r2SCAN predicts that the (011) surface of MnFe4Si3 (Amm2) has a surface energy per unit area of 2.06 J/m².
the study of a defect (r2SCAN, against HSE06's band edges) predicts that the point defect Fe_Al in monoclinic YAM has a defect formation energy at mid-gap under the most favorable growth conditions of 0.42 eV.
r2SCAN predicts that the (010) surface of La2Cu2Sn (Cmmm) has a vacuum work function of 4.25 eV.
r2SCAN predicts that Th3Si2S (Immm) (remark: 93% if the elements aren't told apart) has a Wulff area ratio A_{hkl}/A_total for the dominant form of 62 %.
r2SCAN predicts that ordered Fe3Sn0.5Ge0.5 (P4/mmm) has a density of 8.35 g cm⁻³, an energy relative to competing phases of 100 meV/atom, a cohesive energy of 4.33 eV atom⁻¹ and a total DOS at the Fermi energy of 0.53 per eV per atom.
G0W0 from r2SCAN predicts that KLaZrO4 (P4/nmm) has a calculated Eg^G₀W₀ of 6.10 eV.
r2SCAN predicts that ZrZn2Ga (P4/mmm) has a density of 7.39 g cm⁻³, an energy relative to competing phases of -11 meV/atom, a cohesive energy of 3.34 eV atom⁻¹ and a total DOS at the Fermi energy of 0.29 per eV per atom.
r2SCAN+rVV10 predicts that TiTa3O6 (R-3) has a shear modulus of 84 GPa and a modulus of elasticity in tension of 216 GPa.
HSE06 gives Na2GeSe3 (P21/c) a calculated smallest direct band-gap energy Eg,dir of 2.68 eV and a calculated fundamental gap including spin–orbit effects of 2.62 eV. In the lab, it shows a band gap of 2.6 eV (absorption edge in optical transmission).
r2SCAN predicts that BiO(NO3) (Aem2) has a magnetization M of 0.00 Bohr magnetons per atom.
r2SCAN gives Pt3CuAl (Cmmm) a heat of formation of -0.60 eV atom⁻¹.
r2SCAN predicts that Ba3Y4O9 (R32) has a volume of 17.1 Å3/atom.